Crystal  Symmetry  System  observed  Method  Remark  Result
K2MnF4  I4/mmm  -1.5% uniaxial strain along [110]  unstrained K2MnF4 (K2NiF4 type, I4/mmm): density 3 g/cm³ (pycnometry); unstrained K2MnF4 (K2NiF4 type, tetragonal, I4/mmm): a = 4.166, c = 13.217 Å (single crystal, 298 K, X-ray diffraction)  PBEsol  -  unit-cell edge length a 4.160 angstrom; c-axis lattice parameter 13.15 angstrom; crystallographic density Dx 3.053 g cm⁻³; mean distance to the closest neighbouring atom 2.224 angstrom; min. Mn–1NN distance 2.080 angstrom; distance from Mn to its farthest first-shell neighbor 2.103 angstrom
Sc2LuN3  P-3m1, trigonal  -  -  PET-OMat-S (machine-learned potential)  -  bulk modulus 186 GPa
Mo4S7Se  Pm  -  -  PBE+D3(BJ)  -  min. Se–1NN distance 2.520 angstrom; distance from Se to its farthest first-shell neighbor 2.522 angstrom
TaKS3  R3m, rhombohedral  at a pressure of 2 GPa  -  PBEsol  -  volume 21.9 Å³/atom
Hf4Ta  P-3m1  at 0.5 GPa  -  r2SCAN  -  electronic density of states near the Fermi level (within about 0.2 eV) 0.960 states/eV per atom
B2 MnRh  -  -  volume 14.20 Å³/atom (diffraction)  MACE-MPA-0 (machine-learned potential)  not the ground state  volume 14.2 Å³/atom
CuNa3I4  P-43m, cubic  -  -  PW91  -  volume 39.4 Å³/atom
Ca2OsH6  Fm-3m  -  -  GW (G₀W₀@PBE)  -  calculated bandgap 4.24 eV
Zr2HfCN2  P3m1, trigonal  ε_biax = -3% in the (11-20) plane  -  PBE  -  volume 11.8 Å³/atom
AgNiMn2Sb2  R3m, rhombohedral  -  -  PET-OMat-S (machine-learned potential)  -  lowest optical phonon frequency at Γ (imaginary shown as negative) 59.28 1/cm
Ag2FCl  P4/mmm  -  -  PBEsol  -  heat of formation -0.62 eV per atom
Zn2Cd3MgO6  P3m1, trigonal  P3m1 ordered phase, 12% dissimilar pairs  -  MACE-MPA-0 (machine-learned potential)  -  C44 19.51 GPa; highest zone-center phonon frequency of the computed cell 548.8 1/cm; relative energy vs. the P3m1 ordering with 25% heteroatomic pairs -1.884 meV atom⁻¹
GeF2  Fm-3m, cubic  -  -  HSE06@PBE  -  calculated minimum vertical band gap 5.519 eV
ZrO2  Pca21  -  ZrO2 (P21/c): band gap 5.5 eV  PBEsol  -  calculated bandgap 3.84 eV
LuLaO3  R-3c, rhombohedral  at a pressure of 4 GPa  -  PBEsol  -  conduction-band effective mass 0.64 m0
rock-salt LaSe  -  -  -  SCAN  -  electronic density of states near the Fermi level (within about 0.2 eV) 0.580 states/eV per atom; average vF 7.148 10⁵ m/s
SnGeSi8C10  Pm, monoclinic  -  -  PET-MAD-S 1.6+D3(BJ) (machine-learned potential)  -  volume 11.0 Å³/atom
ZB GaAs  -  ε_biax = -1.2% in the (110) plane  -  GFN1-xTB (tight binding)  -  E_strained − E_unstrained 2.270 meV atom⁻¹; average in-plane stress (tensile positive) -1.289 GPa
FeNi  Pm-3m  -  -  r2SCAN  doubtful: it includes the strain energy of another functional's geometry  energy per atom referenced to the CuPt-type structure 32.37 meV atom⁻¹
PbO  Pmn21  -  PbO (P4/nmm): volume 19.64 Å³/atom (diffraction)  optB86b-vdW  -  volume 18.8 Å³/atom
Ni3Fe2Mn  P2/m, monoclinic  ε_biax = +3% in the (001) plane  -  PW91  -  calculated bandgap 0.00 eV
CdPbTe2  I4/mcm, tetragonal  -  -  SevenNet-0 (machine-learned potential)  -  lowest optical phonon frequency at Γ (imaginary shown as negative) -49.26 1/cm
NiCoFe  P3m1, trigonal  -  -  PBE  -  heat of formation 0.03 eV per atom
IrNiRuTi  P4mm, tetragonal  lattice fixed to that of TiRuNiAl  -  PBEsol  -  electronic density of states near the Fermi level (within about 0.2 eV) 0.852 states/eV per atom; average vF 2.622 10⁵ m/s